First-principles data

Formula & Symmetry & lab value & Theory & Result \\
\hline
CH3F2NOS & P-1 & a = 5.22, b = 6.383, c = 7.041 Å (single crystal, 140 K, single-crystal X-ray diffraction, on the paper's own axes) & HSE06+D3 & lattice constant a 5.142 Å; lattice constant b 6.263 Å; lattice constant c 6.991 Å; density 1.853 g/cm³; mean distance to the nearest neighbour 1.302 Å; shortest distance from N to its first shell of neighbours 1.446 Å \\
Ag3AuZn2O8 & P-1, No. 2 & - & MACE-MPA-0 (machine-learned potential) & shear modulus (Hill average) 37.84 GPa; Young's modulus (Hill average) 99.65 GPa; Poisson's ratio (Hill average) 0.317; longitudinal speed of sound in a polycrystal 4.341 km/s; transverse speed of sound in a polycrystal 2.248 km/s; elastic Debye temperature 324.1 K \\
Lu8O8H7F & R3m & - & HSE06 & volume 12 Å³/atom \\
SrP2 & P21/m, No. 11 & - & PET-OMAD-S (machine-learned potential) & formation energy -0.8 eV/atom \\